Computed values

According to GGA-PBEsol, Ga2PAs (P3m1) has a volume of 21 Å³ per atom. At the r2SCAN meta-GGA level, cubic TaNi5 (F-43m) shows a volume of 12 Å³ per atom. At the r2SCAN+D3(BJ) level, BaSrO2 (P4/mmm) shows a volume of 19 Å³ per atom. According to DFT-LDA, hexagonal V2NP (P63/mmc) has a volume of 10 Å³ per atom. At the SCAN+rVV10 level, β-Co2P2O7 shows a volume of 11 Å³ per atom. Experimentally, it has a volume of 11.36 Å³/atom (298 K, diffraction). At the GGA-PBEsol level, trigonal Mn2CoPt9 (P-3m1) (remark: not the ground state) shows a volume of 14 Å³ per atom. At the HSE06 hybrid DFT level, orthorhombic Mg2Al5In (C222) shows a volume of 19 Å³ per atom. At the PET-OMAD-S (machine-learned potential) level, monoclinic Y4N2BrCl5 (Cm) shows a volume of 23 Å³ per atom.